Computed values

r2SCAN+rVV10 run on Li6SiO4Cl2 [#216] finished: total magnetic moment per atom = 0.00 μB/atom
r2SCAN+rVV10 run on Nb2CS2 [R-3m] finished: volumetric mass density = 5.44 g/cm³, ΔE vs. competing phases = 36 meV/atom, cohesive energy of the solid = 6.53 eV per atom, DOS(EF) = 0.31 per eV per atom
r2SCAN meta-GGA run on TiOF2 [#5] (remark: without LO-TO splitting) finished: maximum zone-center phonon frequency (no LO-TO splitting) = 921 1/cm
HSE06 hybrid DFT run on AgTlTe [#129] finished: computed Eg (direct) = 1.57 eV
r2SCAN meta-GGA run on C14 Laves phase Cd2Ca finished: total magnetic moment per atom = 0.00 μB/atom
PET-OMAD run on AgZn3 [P63/mmc] finished: isochoric thermal pressure coefficient γV (ML potential, 300 K) = 2.25 MPa/K
a calculation of effective masses (r2SCAN on HSE06's structure, without spin-orbit coupling) run on LiMgGaTeO6 [R3] finished: hole effective mass in the lightest direction = 3.69 m0, hole effective mass in the heaviest direction = 4.05 m0, VB1–VB2 splitting at the VBM = 0.22 eV, smallest r2SCAN-calculated vertical energy difference between the electron band and the next band near the CB edge = 4.80 eV, smallest separation ΔE_min to the next band for near-edge hole states = 0.01 eV
r2SCAN meta-GGA run on Fe2PdCu [I4/mmm] finished: largest site-resolved magnetic moment = 3.11 μ_B, saturation magnetization = 1.45 T, absolute spin polarisation at the Fermi level = 57 %
r2SCAN meta-GGA run on K2SiP2 [Ibam] finished: mean atomic volume = 27.2 Å³/atom
r2SCAN meta-GGA run on RuNiNa2As2 [#72] finished: RMS Fermi velocity vF,rms = 2.99 10⁵ m/s, ωp,mid/ωp,min = 2.6
r2SCAN meta-GGA run on Li2ReO3 [R-3c] finished: total magnetic moment per atom = 0.00 μB/atom
a learned potential, quasi-harmonic to first order, on a structure that the potential relaxed and DFT didn't run on AlCr2C MAX phase [#194] finished: average linear thermal expansion coefficient at room temperature (machine-learning potential) = 8.0 ppm/K, mean linear thermal expansion coefficient from 300 to 1000 K predicted by a machine-learning potential = 9.4 ppm/K, thermodynamic Grüneisen parameter at room temperature computed with a machine-learned interatomic potential = 1.45, αV KT (300 K, ML potential) = 4.11 MPa/K, MLIP-predicted coefficient of thermal expansion αa at room temperature = 8.6 ppm/K, αb (300 K, MLIP) = 8.6 ppm/K; vs experiment: linear thermal expansion coefficient 12.8 10⁻⁶/K (211 MAX phase, polycrystal, dilatometry), linear thermal expansion coefficient 12.8 10⁻⁶/K (powder, in the basal plane, 298 to 1073 K, high-temperature X-ray diffraction)
DFT (PBEsol) run on Sc2CoIn [P4/mmm] finished: mean atomic volume = 18.2 Å³/atom
r2SCAN+rVV10 run on SnIn2MgAs4 [#121] finished: minimum optical phonon frequency at q = 0 = 58 1/cm, maximum zone-center phonon frequency with LO-TO splitting = 304 1/cm
r2SCAN+rVV10 run on Ga2HgSe2 [#164] finished: total magnetic moment per atom = 0.00 μB/atom
DFT (PBEsol) run on PtPd2 [#71] finished: E_form = -0.02 eV per atom